Task: estimate the DFT (PBEsol) result for GaAlNP in P3m1.
Answer: elastic stiffness constant C44 52.55 GPa

Q: What does PET-OMat-S (machine-learned potential) give for WP in P-6m2 ((0001)-plane biaxial strain: +3%)?
A: The minimum optical phonon frequency ω_min at the Γ point (imaginary modes negative) is 328.1 cm⁻¹.

Q: What does DFT (PBEsol) give for Mg3CdZn2S6 in P3m1?
A: The enthalpy of formation is -1.09 eV/atom.

Task: estimate the PBE0@PBE result for Ga3AlN4 in P-43m (-2% biaxial strain in the (001) plane).
Answer: calculated energy band gap 4.41 eV
In the lab, Al0.25Ga0.75N (alloy, amorphous) shows an optical gap of 4.1 eV (film, from transmission cutoff near 300 nm, UV-visible transmission).

Task: estimate the non-SCC DFTB (tight binding) result for orthorhombic tridymite (SiO2) in C2221 ((001)-plane biaxial strain: -1.2%).
Answer: total energy per atom referenced to zero strain 0.903 meV atom⁻¹ and average in-plane normal stress (+ tensile, − compressive) -0.868 GPa

Task: estimate the PET-MAD-S 1.6 (machine-learned potential) result for Sn2GeSi7 in Imm2 (+1.5% [001]/[100] shear strain).
Answer: total energy per atom referenced to zero strain 0.785 meV atom⁻¹ and shear stress τ 0.754 GPa

Task: estimate the optB86b-vdW result for AgGaSeTe in P4/mmm.
Answer: D(E) averaged from about 0.2 eV below to about 0.2 eV above E_F 0.444 states/eV per atom and avg. Fermi velocity v_F 7.867 10⁵ m/s

Q: What does revPBE give for CSi2O6 in C2?
A: The average volume per atom is 10.7 Å3/atom.

Q: What does SevenNet-0 (machine-learned potential) give for Ta3Ru8Al in R3m (remark: without LO-TO splitting)?
A: The highest optical phonon frequency at Γ is 366 cm⁻¹.

Task: estimate the PET-MAD-S 1.6+D3(BJ) (machine-learned potential) result for wurtzite AlN ((10-10)-plane biaxial strain: +1.6%).
Answer: average volume per atom 10.5 Å3/atom
As measured, unstrained AlN (P63mc) has a volume of 10.43 Å³/atom (diffraction).

Task: estimate the DFT (PBE) result for Er2Mn2Rh3C4 in Fmmm.
Answer: enthalpy of formation -0.23 eV/atom

Q: What does MACE-MPA-0 (machine-learned potential) give for NiPtAu2 in P-6m2?
A: The average volume per atom is 15.8 Å3/atom.

Task: estimate the DFT (PBE) result for DyFe4Al8 in I4/mmm.
Answer: average volume per atom 14.6 Å3/atom

Task: estimate the DFT (PBE) result for Co5Cu3 in P-6m2 ((0001) plane strained biaxially by +2.4%, remaining dimensions unchanged).
Answer: mean nearest-neighbor separation 2.517 Å, shortest Cu–neighbor distance in the first coordination shell 2.575 Å and distance from Cu to its farthest first-shell neighbor 2.614 Å

Q: What does DFT (PBEsol) give for Rb2CaZnF6 in P4/mmm (at the lattice parameters of K2CaZnF6)?
A: The mean nearest-neighbor separation is 2.236 Å and the average Rb-site bond length (12 nearest neighbors) is 3.006 Å.

Task: estimate the DFT (r2SCAN) result for V2Mo4TlO17 in P-3m1.
Answer: largest local spin magnetic moment μ_spin 0.080 μ_B

Task: estimate the DFT (PBEsol) result for YAlO3 in R3c (at the lattice parameters of ScAlO3).
Answer: mean nearest-neighbor separation 1.916 Å and average Y-site bond length (6 nearest neighbors) 2.328 Å

Q: What does revTPSS give for ScAl2BN4 in P3m1?
A: The calculated energy band gap is 2.34 eV.

Q: What does DFT (PBEsol) give for ScYN2 in C2/m?
A: The density is 5.248 g/cm^3, the mean nearest-neighbor separation is 2.297 Å, the cell length a is 17.17 Å, the unit-cell edge length b is 3.308 Å, the unit-cell edge length c is 5.739 Å and the β (conventional cell) is 109.5 deg.

Task: estimate the LAK result for Li7TaS6 in R3.
Answer: harmonic average of the effective mass of holes over crystal directions 0.529 mₑ

Task: estimate the r2SCAN+D4 result for Si in Pm-3m.
Answer: elastic stiffness constant C44 17.96 GPa and Poisson's ratio (Voigt–Reuss–Hill average) 0.364
In the lab, Si (Fd-3m) shows a Poisson's ratio of 0.28 (298 K).

Q: What does DFT (PBE) give for Ge2SnTiO6 in P4/mmm (remark: without LO-TO splitting)?
A: The highest optical phonon frequency at Γ is 792 cm⁻¹.

Task: estimate the DFT (PBE) result for a two-dimensional crystal of MoSe2 (in-plane strain: -1%, biaxial).
Answer: total energy per atom referenced to zero strain 2.934 meV atom⁻¹ and avg. in-plane σ_2D (tension > 0) -1.404 N/m

Task: estimate the DFT (PBEsol) result for Li2ZrTeO6 in R3.
Answer: density 5.077 g/cm^3 and cell length a 5.176 Å
In experiments on it, a = 5.172, c = 13.847 Å (powder XRD).